DFT results

Compound	Symmetry	Case	Theory	Remark	Result	measured
NaBiF6	R-3	neutral interstitial F, 32-atom supercell	DSH	-	computed widest gap in the density of states around E$_{F}$ 8.325 eV; computed energy of the lowest unoccupied state relative to the highest occupied state 8.325 eV; net spin magnetisation per cell 1 μB; largest local magnetic moment (spin contribution) 0.693 μB	-
SnSiGe2	Pmc21	-	r²SCAN50	-	computed widest gap in the density of states around E$_{F}$ 2.253 eV; computed energy of the lowest unoccupied state relative to the highest occupied state 2.253 eV	-
CaHgP$_{2}$Sr	#36	Sr-site Ba, 1 in every 6 substituted	DFT-PBEsol	-	computed widest gap in the density of states around E$_{F}$ 0.514 eV; computed energy of the lowest unoccupied state relative to the highest occupied state 0.514 eV	-
Br$_{6}$MnV$_{2}$	#12	neutral Mn on the vanadium site, 27 atoms/cell	DFT-r2SCAN	not the ground state	computed widest gap in the density of states around E$_{F}$ 1.609 eV; computed energy of the lowest unoccupied state relative to the highest occupied state 1.609 eV	-
Al$_{2}$InN$_{4}$Sc	#12	Al-site Hg, 1 in every 8 substituted	DFT-HSE06	-	computed widest gap in the density of states around E$_{F}$ 2.348 eV; computed energy of the lowest unoccupied state relative to the highest occupied state 0.000 eV	-
Ba5Nb4O15	P-3m1	-	DD-r²SCANH	-	computed widest gap in the density of states around E$_{F}$ 5.020 eV; computed energy of the lowest unoccupied state relative to the highest occupied state 5.020 eV	band gap = 3.59 eV (powder, UV-vis diffuse reflectance)
1T-TiS2	P-3m1	Ba substituting for Ti, 11.1% Ba	HSE06+D3(BJ)	-	computed widest gap in the density of states around E$_{F}$ 0.429 eV; computed energy of the lowest unoccupied state relative to the highest occupied state 0.000 eV	undoped TiS2 (1T, P-3m1): band gap = 0.17 eV
Cl$_{6}$MgMn$_{2}$	#12	-	DD-r²SCANH	not the ground state	computed widest gap in the density of states around E$_{F}$ 6.635 eV; computed energy of the lowest unoccupied state relative to the highest occupied state 6.635 eV; largest local magnetic moment (spin contribution) 4.654 μB	-
CdCu$_{2}$Se$_{4}$Si	#121	Se-site Sb, 1 in every 16 substituted	DFT-HSE06	-	computed widest gap in the density of states around E$_{F}$ 0.774 eV; computed energy of the lowest unoccupied state relative to the highest occupied state 0.000 eV	-
CdMg$_{6}$O$_{8}$Zn	#65	-	r²SCAN+D4	-	computed widest gap in the density of states around E$_{F}$ 2.576 eV; computed energy of the lowest unoccupied state relative to the highest occupied state 2.576 eV	-
Si$_{5}$Sn$_{7}$	#6	-	DFT-HSE06	-	computed widest gap in the density of states around E$_{F}$ 0.589 eV; computed energy of the lowest unoccupied state relative to the highest occupied state 0.589 eV	-
Cl$_{2}$F$_{2}$PdRb$_{2}$	#25	-	DD-r²SCANH	doubtful	computed widest gap in the density of states around E$_{F}$ 6.009 eV	-